First-principles data

Calculations on L21 TaRu2Al with DFT (PBEsol) yield a Poisson's ratio (Hill average) of 0.270, a longitudinal speed of sound in a polycrystal of 6.165 km/s, a transverse speed of sound in a polycrystal of 3.460 km/s and an elastic Debye temperature of 471.9 K. With DFT (PBE), we obtain for cesium fluorosilicate in Fm-3m a Poisson's ratio (Hill average) of 0.332, a longitudinal speed of sound in a polycrystal of 2.596 km/s, a transverse speed of sound in a polycrystal of 1.301 km/s and an elastic Debye temperature of 158.3 K. Calculations on iridium triphosphide in Im-3 (on the lattice of IrAs3) with r2SCAN meta-GGA yield a Poisson's ratio (Hill average) of 0.050, a longitudinal speed of sound in a polycrystal of 5.672 km/s, a transverse speed of sound in a polycrystal of 3.905 km/s and an elastic Debye temperature of 471.8 K. Measurements on GaN (F-43m) find a Knoop hardness of 1830 kgf/mm² (zincblende). Measurements on GaN (P63mc) find a Poisson's ratio of 0.255 (isotropic average of measured elastic constants), a longitudinal speed of sound of 7.799 km/s (single crystal, average of measured single-crystal elastic constants), a transverse speed of sound of 4.444 km/s (single crystal, average of measured single-crystal elastic constants) and a Debye temperature of 600 K (298 K). With DFT (PBEsol), we obtain for zinc-blende GaN in F-43m a Poisson's ratio (Hill average) of 0.265, a Vickers hardness (empirical estimate) of 15.91 GPa, a longitudinal speed of sound in a polycrystal of 7.348 km/s, a transverse speed of sound in a polycrystal of 4.154 km/s and an elastic Debye temperature of 611.5 K.